Simulation summary

Crystal, Space group, System, Method, Remark, Result, lab value
Cr2SrBaO6, "Fm-3m, cubic", -, PET-OMat-S (machine-learned potential), not the ground state, shear modulus (VRH average) 64.50 GPa; Young's modulus (Voigt–Reuss–Hill average) 168.9 GPa; elastic stiffness coefficient c11 183.9 GPa; elastic stiffness coefficient c12 129.4 GPa; elastic stiffness coefficient c44 113.4 GPa; ν_H 0.309, -
CaCl2, "R-3m, rhombohedral", -, vdW-DF-C09, -, lowest q = 0 optical phonon frequency ν_opt (minus sign if imaginary) 173.0 cm⁻¹, -
rhombohedral BaTiO3, R3m, +1.5% biaxial strain in the (0001) plane, MACE-MPA-0 (machine-learned potential), -, atomic volume 13.8 Å³/atom, unstrained BaTiO3 (R3m): volume = 12.84 Å³/atom (diffraction)
TiWNbCo9, P4mm, -, DFT-PBE, -, density of states N(E) averaged over approximately E_F ± 0.4 eV 1.078 states/eV per atom, -